First-principles data

* cubic In4P3As in P-43m, same cell size and shape as In4P3Sb: DFT (PBEsol) nearest-neighbor distance averaged over all atoms 2.609 Å, average distance from the As site to its 4 nearest neighbors 2.657 Å
* CaSnN2 in R-3m: GLLB-SC orientationally averaged effective hole mass (harmonic average) 0.921 m_0
* zinc-blende SiGe, under biaxial strain of -1% in the (001) plane: DFT (r2SCAN) volume 21.0 Å3/atom
* cubic MgAu in Pm-3m, same cell size and shape as MgPd: optB88-vdW electronic density of states near the Fermi level (within about 0.2 eV) 0.249 states/eV per atom, ⟨vF⟩ 13.60 10⁵ m/s
* InBNAs in R3m: DFT (r2SCAN) ⟨vF⟩ 10.10 10⁵ m/s
* hexagonal Pd2AgSn in P-6m2, same cell size and shape as Au2AgSn: DFT (PBEsol) room-temperature resistivity 11.8 μΩ-cm
* trigonal GaAlP2 in P3m1: PET-OMAD-S (machine-learned potential) mean phonon thermal conductivity κph at a temperature of 300 K 42.90 W/(m·K), κL perpendicular to c at 300 K 46.67 W/(m·K), phonon thermal conductivity along the c-axis at 300 K 35.37 W/(m·K), isotropic average of the lattice thermal conductivity tensor at 300 K in the absence of isotopic disorder 43.86 W/(m·K)
* cubic zinc selenide, under biaxial strain of +2% in the (110) plane: DFT (LDA) E(ε) − E(0) 6.520 meV atom⁻¹, average in-plane stress (tensile positive) 2.327 GPa
* B1 rubidium fluoride: DFT (PBEsol) Voigt–Reuss–Hill shear modulus 14.64 GPa, Young's modulus (Voigt–Reuss–Hill average) 37.69 GPa, C11 61.28 GPa, C12 13.61 GPa, C44 10.45 GPa, highest Γ-point phonon frequency of the simulation cell 170.7 cm^-1 [experimental value: shear modulus = 13 GPa (rocksalt), Young's modulus = 33.35 GPa (NaCl structure, polycrystal, 298 K, Voigt-Reuss-Hill average of single-crystal constants, from single-crystal elastic constants), C11 = 57 GPa (rock salt, single crystal), C12 = 14 GPa (295 K), C44 = 9.6 GPa (rocksalt, low-temperature limit)]
* hcp scandium in P63/mmc, at a pressure of 3 GPa: DFT (PBEsol) lattice parameter a 3.228 Å, unit cell dimension c 4.998 Å, crystallographic density Dx 3.311 g/cc, nearest-neighbor distance averaged over all atoms 3.117 Å, shortest Sc nearest-neighbour distance 3.117 Å, maximum first-shell Sc–neighbour separation r_max 3.228 Å [experimental value: Sc (hcp, P63/mmc) at ambient pressure: a = 3.3, c = 5.23 Å; Sc (hexagonal, P63/mmc) at ambient pressure: density = 2.99 g/cm³ (298 K)]
* cubic lithium antimonide, at a pressure of 1.5 GPa: DFT (r2SCAN) volume 16.8 Å3/atom [experimental value: Li3Sb (Fm-3m) at ambient pressure: volume = 17.75 Å³/atom (diffraction)]
* cooperite (platinum(II) sulfide), under biaxial strain of -2% in the (001) plane: GW (G₀W₀@PBE) computed bandgap energy 1.08 eV [experimental value: PtS (tetragonal, B17, P42/mmc): band gap = 0.64 eV (polycrystal, thermal gap, p-type)]
* trigonal InAlNSb in P3m1: DFT (r2SCAN) (remark: doubtful: it includes the strain energy of another functional's geometry) enthalpy of formation -0.11 eV/atom
* Ti in P6/mmm, at 12 GPa: DFT (PBE) min. optical phonon freq. at Γ (imag. as negative) 139.8 cm^-1
* BaMg2Sb2 in P-3m1, at 4.5 GPa: PET-OMat-S (machine-learned potential) mean phonon thermal conductivity κph at a temperature of 300 K 7.855 W/(m·K), κL perpendicular to c at 300 K 7.589 W/(m·K), phonon thermal conductivity along the c-axis at 300 K 8.386 W/(m·K), isotropic average of the lattice thermal conductivity tensor at 300 K in the absence of isotopic disorder 7.993 W/(m·K)
* NbTiCN in P3m1: WC computed bandgap energy 0.00 eV
* zinc-blende aluminum phosphide, under biaxial strain of -1.5% in the (001) plane: PET-MAD-S 1.6 (machine-learned potential) volume 20.2 Å3/atom
* hexagonal NbWCo6 in P-6m2: MACE-MPA-0 (machine-learned potential) Voigt–Reuss–Hill shear modulus 111.8 GPa, Young's modulus (Voigt–Reuss–Hill average) 291.8 GPa, C11 418.6 GPa, C12 169.8 GPa, C13 154.7 GPa, C33 449.0 GPa
* trigonal LuYO3 in P3m1: DFT (PBEsol) (remark: doubtful) electron effective mass m* 0.47 m_0
* tiemannite (mercury selenide): DFT (PBEsol) lattice parameter a 6.139 Å, crystallographic density Dx 8.028 g/cc, nearest-neighbor distance averaged over all atoms 2.658 Å, mean bond length at the Hg site for 4-fold coordination 2.658 Å [experimental value: a = 6.085 Å (zincblende, 300 K), density = 8.2 g/cm³ (zincblende, 300 K)]
* cubic TlLi2Sb in Fm-3m: PBE0@PBE computed Eg^dir 0.962 eV
* cubic lutetium dihydride (LuH2) in Fm-3m, same cell size and shape as LaH2: DFT (PBEsol) incompressibility 15 GPa
* CdO in Fm-3m, -0.75% biaxial strain in the (111) plane: SevenNet-0 (machine-learned potential) min. optical phonon freq. at Γ (imag. as negative) 241.1 cm^-1
* monoclinic AlB3N4 in Cm: GLLB-SC orientationally averaged effective hole mass (harmonic average) 1.283 m_0